Task: estimate the r2SCAN+rVV10+SOC result for CdGeIn2N4 (space group I-42m, #121).
Answer: formation energy per atom -0.14 eV/atom

Task: estimate the rVV10 result for SSeW (space group P-6m2, #187) (shear strain of +3.6% between the [1-100] and [0001] directions).
Answer: calculated smallest direct gap 0.783 eV
In experiments on SSeW (alloy, P63/mmc), the optical gap is 1.77 eV (1 layer, micro-photoluminescence peak).

Task: estimate the PBEsol result for CuRhZr4 (space group Cmmm, #65) (with the lattice vectors of Ti4RhCu).
Answer: density of states within about 0.2 eV of the Fermi energy 0.441 states/eV per atom

Task: estimate the r2SCAN result for AlMoTi2 (space group Ama2, #40).
Answer: density of states within about 0.2 eV of the Fermi energy 1.279 states/eV per atom

Task: estimate the HSE06+BSE result for Ruddlesden-Popper Ba2O4Sn (shear strain of +4.5% between the [001] and [100] directions).
Answer: BSE refractive index at 589 nm 2.134

Task: estimate the HSE06 result for BaRh (space group P63/mmc) (remark: without LO-TO splitting).
Answer: ω_max(Γ) 298 1/cm

Task: estimate the PBEsol result for baddeleyite O2Ti.
Answer: static k value 27.4
In experiments on O2Ti (phase not stated), the static permittivity is 100 (typical value).

Q: What does PBE0-1/3 give for Ge5S5SnTe (space group P3m1, #156) (biaxial ε_∥ = -1.2%, (0001) plane) (remark: doubtful: the k-points may have missed a band edge, or a crossing of bands)?
A: The calculated band gap is 1.27 eV.

Q: What does LDA give for SiZn2 (space group Fm-3m, #225)?
A: The density of states within about 0.2 eV of the Fermi energy is 0.218 states/eV per atom, the Fermi velocity averaged over the Fermi surface is 10.21 10⁵ m/s, the isotropic shear modulus μ (Hill approximation) is 23.24 GPa, the Young's modulus (Voigt–Reuss–Hill average) is 64.15 GPa, the elastic constant C11 is 110.9 GPa and the elastic constant C12 is 78.59 GPa.

Task: estimate the WC result for CsCuNa2O2 (space group I4/mmm, #139).
Answer: calculated band gap 1.82 eV

Q: What does PBEsol give for AgCl2Cu (space group P-4m2, #115)?
A: The density is 4.663 g/cc, the mean distance to the closest neighbouring atom is 2.357 angstrom, the a-axis length is 3.802 angstrom, the c lattice constant is 5.970 angstrom and the mean Cu-site bond distance (CN = 4) is 2.291 angstrom.

Q: What does r2SCAN give for As2Cr3O2Sr2 (space group I-4m2, #119) (biaxial ε_∥ = -2%, (001) plane) (remark: without LO-TO splitting)?
A: The ω_max(Γ) is 546 1/cm.